DFT results

Formula & Space group & Case & Method & Remark & Result & experiment \\
\hline
beta-GaS & No. 194 & - & optB88-vdW & - & volume per atom 22.2 Å³ per atom & volume = 21.57 Å³/atom (diffraction) \\
monoclinic Al$_{3}$Ga$_{2}$O$_{8}$ & No. 12 & - & HSE06 & - & density of states within about 0.4 eV of the Fermi energy 0.285 states/eV per atom; Voigt–Reuss–Hill shear modulus 85.23 GPa; Young's modulus (Voigt–Reuss–Hill average) 222.8 GPa; ν (Hill average) 0.307; longitudinal wave speed c$_{L}$ in a polycrystal 8.172 km/s; shear sound speed (polycrystalline) 4.314 km/s & - \\
delafossite AgAlO2 & R-3m & -0.75% biaxial strain in the (10-10) plane & GW (G₀W₀@HSE06) & - & theoretical minimum direct band gap 4.064 eV & - \\
Cs3TeO3F3 & R3 & - & SevenNet-l3i5 (machine-learned potential) & - & ΔE$_{f}$ -1.99 eV/atom & - \\
MnPt2 & Immm & - & r2SCAN & not the ground state & density of states within about 0.2 eV of the Fermi energy 0.928 states/eV per atom; mean Fermi velocity ⟨v$_{F}$⟩ 3.800 10⁵ m/s; electron spin polarization in an energy window around E$_{F}$ 25.83 %; highest spin moment of any atom 4.079 Bohr magnetons & - \\
CsBe4P3 & P4/mmm & - & r2SCAN & doubtful & CBM effective mass 0.36 m_e & - \\
InNbO4 & P2/c & +1.5% shear strain between [100] and [010] & HSE06 & without LO-TO splitting & ω$_{max}$(Γ) 825 cm-1 & unstrained InNbO4 (P2/c): highest zone-centre phonon = 817 cm⁻¹ (powder, Raman spectroscopy) \\
hexagonal N$_{6}$Nb$_{5}$V & No. 189 & - & PET-OMat-S (machine-learned potential) & - & K$_{0}$ 322 GPa & - \\